Computed values

Compound	Space group	System	Theory	Remark	Theoretical bandgap [eV]	lab value
LuZnGaO4	R3m	-	an optimally tuned hybrid with spin-orbit coupling	-	4.98	-
Pb5Te6	C2/m	-	r2SCAN+rVV10	-	0.00	-
Tm2SnTe	R-3m	-	hybrid DFT (HSE06)	4f levels left out	0.00	-
GaTe	R3m	-	HSE06+D3	-	0.63	GaTe (layered, C2/m): band gap 1.8 eV (0 K)
wurtzite-stannite Cu2HgSiS4	-	-	r2SCANh	-	1.45	-
SrPt2Cd4	P42/mnm	-	r2SCAN+rVV10	-	0.00	-
CuMg2AlTe4	I-42m	-	hybrid DFT (HSE06)	-	2.50	-
Ga2SiSe	I-42d	-	hybrid DFT (HSE06)	-	1.76	-
KNaTiO3	C2/c	-	hybrid DFT (HSE06)	-	5.44	-
Ca4ZrN4	P-1	-	hybrid DFT (HSE06)	-	2.17	-
ZrTa3C4	I4/mmm	-	DFT (r2SCAN)	-	0.00	-
AgCuZnSnSe4	I-4	-	hybrid DFT (HSE06)	-	0.79	AgCuZnSnSe4 (alloy, I-4): band gap 1.12 eV (film)
BeSnAsP	Cc	-	hybrid DFT (HSE06)	-	1.40	-
V2SiO5	P-1	-	hybrid DFT (HSE06)	-	2.99	-
SrZrGeO5	C2/c	-	DFT (r2SCAN)	-	4.35	-
AuAsS	P21	no spin	HSE06+D3	-	0.90	-